At the r2SCAN+U level, triclinic FeIn₂TiO₆ (P1) shows an atomic volume of 12 Å³/atom.
According to DFT-r2SCAN, rhombohedral Rb₃(B₁₂H₁₂)At (R3̄m) has an atomic volume of 13 Å³/atom.
According to DFT-r2SCAN, Hf2ON2 (P1) has an atomic volume of 12 Å³/atom.
At the DFT-r2SCAN level, orthorhombic TmCrB₄ (Pbam) shows an atomic volume of 10 Å³/atom.
According to DFT-r2SCAN, Pd3SbO8 (R-3m) has an atomic volume of 14 Å³/atom.
At the DFT-r2SCAN level, tetragonal La₂HfPt₄Si₃ (P4̄m2) shows an atomic volume of 19 Å³/atom.
According to DFT-r2SCAN, tetragonal YRuRhGe₂ (I4̄m2) has an atomic volume of 18 Å³/atom.
At the DFT-r2SCAN level, orthorhombic LaNdZr₂O₇ (Imma) shows an atomic volume of 14 Å³/atom.
At the DFT-r2SCAN level, tetragonal YNiRuGe₂ (I4̄m2) shows an atomic volume of 17 Å³/atom.
At the DFT-r2SCAN level, tetragonal TiV₂Co₉ (P4/mmm) shows an atomic volume of 11 Å³/atom.
According to DFT-r2SCAN, hexagonal Y₃NiAl₃Ge₂ (P6̄2m) has an atomic volume of 19 Å³/atom. Experiment gives it a volume of 19.31 Å³/atom (diffraction).
According to DFT-r2SCAN, trigonal Sr₆RhPt (P3̄1c) has an atomic volume of 42 Å³/atom.
At the DFT-r2SCAN level, LiThF5 (I41/a) shows an atomic volume of 13 Å³/atom.
At the DFT-r2SCAN level, orthorhombic Ti₃NiIr₂ZnAl₂ (Amm2) shows an atomic volume of 15 Å³/atom.
According to DFT-r2SCAN, NbWMoCr (F-43m) has an atomic volume of 15 Å³/atom.
At the r2SCAN+rVV10 level, monoclinic C₂H₂Cu₃I₂N₃ (P2/c) shows an atomic volume of 16 Å³/atom. When C2H2Cu3I2N3 (P2/c) is measured, the volume is 17.23 Å³/atom (90 K, diffraction).